Calculated properties

* B<sub>2</sub>AsN (P-4m2): LDA (remark: without LO-TO splitting) highest Γ-point phonon frequency 849 cm-1
* CoCuGa<sub>2</sub> (I-4m2): MACE-MPA-0 (machine-learned potential) (remark: without LO-TO splitting) highest Γ-point phonon frequency 209 cm-1
* AlSiP (P3m1): r2SCAN (remark: without LO-TO splitting) highest Γ-point phonon frequency 500 cm-1
* As<sub>2</sub>Te<sub>2</sub>Se (Immm): r2SCAN (remark: without LO-TO splitting) highest Γ-point phonon frequency 180 cm-1
* cubic perovskite BaMoO<sub>3</sub> (Pm-3m), +1.2% (001) biaxial strain: HSE06 (remark: without LO-TO splitting) highest Γ-point phonon frequency 578 cm-1
* In<sub>3</sub>Ga<sub>2</sub>P<sub>3</sub>As<sub>2</sub> (Imm2), +2% (001) biaxial strain: PBEsol (remark: without LO-TO splitting) highest Γ-point phonon frequency 326 cm-1
* Bi<sub>2</sub>OS<sub>2</sub> (Ibam), +4.5% shear, axes [100] and [001]: r2SCAN (remark: without LO-TO splitting) highest Γ-point phonon frequency 448 cm-1
* NaYSSe (R3m): PBEsol (remark: without LO-TO splitting) highest Γ-point phonon frequency 258 cm-1
* Pd<sub>3</sub>Au (I4/mmm), external pressure of 2 GPa: PBEsol (remark: without LO-TO splitting) highest Γ-point phonon frequency 217 cm-1
* ScTlSnBr<sub>6</sub> (P312): r2SCAN (remark: without LO-TO splitting) highest Γ-point phonon frequency 227 cm-1
* ZrFeIrIn (F-43m): SOGGA (remark: without LO-TO splitting) highest Γ-point phonon frequency 216 cm-1
* LiLuNiSn (F-43m), +2% biaxial strain in (001), no Poisson relaxation: SevenNet-l3i5 (machine-learned potential) (remark: without LO-TO splitting) highest Γ-point phonon frequency 341 cm-1
* VNiGa<sub>2</sub> (P4/mmm): PBEsol (remark: without LO-TO splitting) highest Γ-point phonon frequency 279 cm-1
* Mg<sub>2</sub>IrPtCu<sub>4</sub> (I4/mmm): PBEsol (remark: without LO-TO splitting) highest Γ-point phonon frequency 336 cm-1
* RbLiCd<sub>3</sub>O<sub>4</sub> (Cm): HSE06 (remark: without LO-TO splitting) highest Γ-point phonon frequency 524 cm-1
* CaMnCoP<sub>2</sub> (I-4m2): PET-OMat-S (machine-learned potential) (remark: without LO-TO splitting) highest Γ-point phonon frequency 416 cm-1
* SnGe<sub>5</sub> (Imm2), +3% (010) biaxial strain: GFN1-xTB (tight binding) (remark: without LO-TO splitting) highest Γ-point phonon frequency 231 cm-1
* ZnSiN2 (I-42d): PBEsol (remark: without LO-TO splitting) highest Γ-point phonon frequency 884 cm-1
* Rh<sub>3</sub>CoGa<sub>2</sub> (P2/m): r2SCAN (remark: without LO-TO splitting) highest Γ-point phonon frequency 249 cm-1
* stannic sulfide (R-3m), fixed ZrS<sub>2</sub> cell: optB88-vdW (remark: without LO-TO splitting) highest Γ-point phonon frequency 333 cm-1 [experiment: unstrained SnS2 (P-3m1): highest zone-centre phonon = 339 cm⁻¹ (single crystal, room-temperature far-infrared reflectivity)]
* MgAuCuSn (F-43m), on the lattice of MgNiCuSn: BEEF-vdW (remark: without LO-TO splitting) highest Γ-point phonon frequency 267 cm-1
* BaSn<sub>2</sub>O<sub>3</sub> (C2/c): SevenNet-l3i5 (machine-learned potential) (remark: without LO-TO splitting) highest Γ-point phonon frequency 477 cm-1
* PdAu<sub>2</sub>InSb (P3m1): PBEsol (remark: without LO-TO splitting) highest Γ-point phonon frequency 152 cm-1
* FeGe2 (I4/mcm), at 3 GPa: HSE06 (remark: doubtful; without LO-TO splitting) highest Γ-point phonon frequency 304 cm-1